{"formula": "Ta4CrFe3", "sg": "I4/mmm", "case": "I4/mmm ordered phase, 50% dissimilar pairs", "xc": "DFT (PBEsol)", "V/N [Å^3/atom]": 13.9}
{"formula": "Hf3Nb2Pt", "sg": "Cmmm", "xc": "SevenNet-l3i5 (machine-learned potential)", "V/N [Å^3/atom]": 19.5}
{"formula": "Rh2ZnPdBi8", "sg": "Fmmm", "xc": "DFT (PBEsol)", "V/N [Å^3/atom]": 25.4}
{"formula": "ordered Cd0.75Hg0.25S", "sg": "Pm-3m", "xc": "DFT-LDA", "V/N [Å^3/atom]": 19.6}
{"formula": "ordered Hf0.5Ti0.5Cl3", "sg": "Fm-3m", "xc": "DFT (PBEsol)", "V/N [Å^3/atom]": 28.9}
{"formula": "WMn2In", "sg": "P4/mmm", "xc": "DFT-LDA", "V/N [Å^3/atom]": 13.6}
{"formula": "AgIn2F7", "sg": "R-3m", "xc": "DFT (PBEsol)", "V/N [Å^3/atom]": 13.2}
{"formula": "La2Cu3AlSn4", "sg": "P-4m2", "xc": "PET-OMAD-S (machine-learned potential)", "V/N [Å^3/atom]": 21.4}
{"formula": "Ge4SPoTe2", "sg": "Fmm2", "case": "+1.6% biaxial strain in the (001) plane", "xc": "hybrid DFT (HSE06)", "V/N [Å^3/atom]": 27.5}
{"formula": "RhIn3", "sg": "P4_2/mnm", "case": "(110) in-plane biaxial strain of +0.75%", "xc": "DFT (r2SCAN)", "V/N [Å^3/atom]": 22.5}
{"formula": "Pd2Ge", "sg": "I4/mmm", "xc": "DFT (r2SCAN)", "V/N [Å^3/atom]": 16.5}
{"formula": "VWGe4", "sg": "C2/m", "xc": "DFT (PBEsol)", "V/N [Å^3/atom]": 14.6}
{"formula": "C24H15AsF6O8S8", "sg": "P-1", "xc": "rVV10", "V/N [Å^3/atom]": 11.4}
{"formula": "Cu4Ag2PdIn3Sn2", "sg": "Pm", "case": "+2% [001] uniaxial strain", "xc": "DFT (PBEsol)", "V/N [Å^3/atom]": 19.1}
{"formula": "L12 titanium trialuminide", "sg": "Pm-3m", "case": "-2% [110] uniaxial strain", "xc": "hybrid DFT (HSE06)", "V/N [Å^3/atom]": 15.3}
{"formula": "lead(II) selenide (PbSe)", "sg": "Cmcm", "expt.": "PbSe (Fm-3m): volume = 28.71 Å³/atom (diffraction)", "xc": "r2SCAN+rVV10", "V/N [Å^3/atom]": 28.5}